First-principles data

## Li2AgBi (Fm-3m)
PET-OMat-S (machine-learned potential) results
formation energy per atom: -0.33 eV/atom

## InTe (indium(II) telluride) (R3m), at 1.5 GPa
HSE06@PBE results
remark: doubtful: the step to a band edge, which was taken from another method's bands, may not hold here
calculated E_g: 0.54 eV
expt.: InTe (I4/mcm) at ambient pressure: band gap = 0.22 eV (polycrystal, optical absorption)

## CrZnSe2 (P3m1)
PET-OMat-S (machine-learned potential) results
softest optical mode frequency at q = 0 (negative if unstable): 44.61 cm⁻¹

## rutile niobium(IV) oxide, at 12 GPa
r2SCAN meta-GGA results
relative volume change: -4.179 %

## K2TaSbO6 (R-3), at the lattice parameters of Ag2TaSbO6
DFT (PBE) results
static dielectric constant ε_0: 17.2

## LaNiSnH2 (P63/mmc), uniaxial strain ∥ [0001]: +3%
DFT (PBE) results
electronic density of states near the Fermi level (within about 0.2 eV): 0.402 states/eV per atom
strain energy: 3.537 meV per atom
longitudinal stress in uniaxial tension (+) or compression (−): 2.389 GPa

## BaPd2CSe (P4mm)
DFT (PBEsol) results
formation energy per atom: -0.18 eV/atom

## t-zirconium oxide
AM05 results
calculated lowest direct bandgap: 4.118 eV
expt.: ZrO2 (tetragonal, P42/nmc): smallest direct gap = 5.87 eV (film, nanostructure, 5 nm layers in Al2O3 nanolaminate, Al2O3 absorption subtracted, optical transmission and reflection)

## HfZr3O8 (Pmm2)
AM05 results
calculated E_g: 4.01 eV

## Ta3Ga (Pm-3n)
r2SCAN meta-GGA results
crystallographic density D_x: 14.75 g/cm^3
mean nearest-neighbour (NN) spacing: 2.659 Å
unit-cell parameter a: 5.167 Å
average nearest-neighbor distance at the 14-coordinate Ta site: 3.002 Å

## AgHg2GaS4 (Pmn21)
HSE06@PBE results
calculated lowest direct bandgap: 1.280 eV

## Ba2Hg3As2O2 (I4/mmm)
PET-OMat-S (machine-learned potential) results
volume per atom: 23.2 Å³ per atom

## Th2MnN3 (C2/m)
DFT-LDA results
formation energy per atom: -1.65 eV/atom

## GaAlAs2 (P-4m2)
DFT (PBE) results
calculated lowest direct bandgap: 0.875 eV

## HgZnS2 (P2)
HSE06@PBE results
calculated E_g: 1.23 eV

## BiSbS3, sheet
DFT (PBEsol) results
ionization potential (IP): 5.83 eV